Calculated properties

crystal, space group, system, functional, remark, enthalpy of formation [eV atom⁻¹], measured
Cd6S2SeTe3, "P3m1, #156", -, r²SCAN, -, -0.63, -
InAl4As4Sb, "I-4m2, #119", -, r²SCAN, -, -0.48, -
Zr3Se5Te, "R3, #146", -, vdW-DF-cx, doubtful: it includes the strain energy of another functional's geometry, -1.34, -
MnPt6Zn, "P4/mmm, #123", -, SCAN, doubtful: it includes the strain energy of another functional's geometry, -0.49, -
In6P4SbAs, "C222, #21", -, r²SCAN, -, -0.33, -
CaLaIrZn, "Amm2, #38", -, TM, doubtful: it includes the strain energy of another functional's geometry, -0.35, -
SnZnSeTe, R3m, -, PET-OMAD-S (machine-learned potential), doubtful: it includes the strain energy of another functional's geometry, -0.28, -
C2Cl4N3Bi, Cmcm, -, rVV10, -, 0.01, -
MoSSe, "Cm, #8", -, BEEF-vdW, doubtful: it includes the strain energy of another functional's geometry, -0.75, -
tetraindium tritelluride, "Pnnm, #58", -, PET-OMat-S+D3(BJ) (machine-learned potential), -, -0.27, "formation enthalpy = -235.5 kJ/mol (powder, 298.15 K, bomb calorimetry of the reaction with Te to InTe)"
Sc4Si2N, "I4/mmm, #139", -, r²SCAN, -, -1.13, -
Ni5Cu3, "Cmmm, #65", -, LDA, doubtful: it includes the strain energy of another functional's geometry, 0.05, -
BaBi2HfO6, "R3, #146", -, LDA, doubtful: it includes the strain energy of another functional's geometry, -2.44, -
AuSbTe2, "Amm2, #38", -, PET-MAD-S 1.6 (machine-learned potential), -, -0.05, -
Mg2AgAuS4, "Cmmm, #65", -, r²SCAN, -, -0.79, -
YScCSe, "P6_3mc, #186", -, GGA-PBEsol, -, -1.21, -
TaNbPtCo3, "R3m, #160", -, MACE-MPA-0 (machine-learned potential), -, -0.25, -
Ni2TaAl, "P4/mmm, #123", -, rSCAN, -, -0.44, -
ScTiCo2, "P4/mmm, #123", -, PET-OMat-S (machine-learned potential), -, -0.39, -
Pb4STe3, "R-3m, #166", "R3m ordering, 12% unlike pairs", r²SCAN, -, -0.54, -
BaIrGa2, Cmcm, -, BEEF-vdW, doubtful: it includes the strain energy of another functional's geometry, -0.51, -
Sc4RuCu2Zn, "R-3m, #166", -, r²SCAN, -, -0.43, -
Zr2AgGa3, "R-3m, #166", -, r²SCAN, -, -0.46, -
Ga4NP2Sb, "Pmm2, #25", -, GGA-PBEsol, -, -0.14, -
TaMoFe4, "P-3m1, #164", -, r²SCAN, -, 0.03, -
La3Li3Sb4, "I-43d, #220", -, GGA-PBEsol, -, -0.90, -
NbRuCoTi, "F-43m, #216", -, RPA@PBEsol, not the ground state; doubtful: it includes the strain energy of another functional's geometry, -0.30, -
Ni5In2Bi, "I4/mmm, #139", -, HSE06, doubtful: it includes the strain energy of another functional's geometry, 0.04, -
Ti3Ni4, "I4/mmm, #139", -, RPA@PBEsol, doubtful: it includes the strain energy of another functional's geometry, -0.31, -
AuInO2, "P6_3/mmc, #194", -, optPBE-vdW, -, -1.14, -
Cr2CN, Ama2, -, LDA, doubtful: it includes the strain energy of another functional's geometry, -0.51, -
K5AgO2Se, P4/mmm, -, GGA-PBEsol, -, -1.03, -